First-principles data

* CH₃BCl₅NSi (space group P2₁/m): BEEF-vdW computed bandgap energy 5.07 eV
* Li₂HgBr₄ (space group Aem2): HSE06 hybrid DFT computed bandgap energy 3.23 eV
* potassium tetrachloroaurate (space group P2₁/c), +2.4% uniaxial strain along [010], other dimensions held: GGA-PBEsol computed bandgap energy 1.43 eV
* iron trigallide (space group P4₂/mnm), +4.5% shear strain between [100] and [001]: HSE06 hybrid DFT computed bandgap energy 0.87 eV
* chalcopyrite zinc tin antimonide, +3% uniaxial strain along [100]: DFT-LDA computed bandgap energy 0.00 eV; vs observed: unstrained ZnSnSb2 (I-42d): band gap = 0.4 eV
* BaLi₂SiS₃Se (space group P1): SG4 computed bandgap energy 2.32 eV
* Mg₂CuGaSe₄ (space group C2): AK13 computed bandgap energy 2.05 eV
* W2MoSe6 (space group P-6m2), -1.5% biaxial strain in the (0001) plane: GW (G0W0 from HSE06) computed bandgap energy 1.66 eV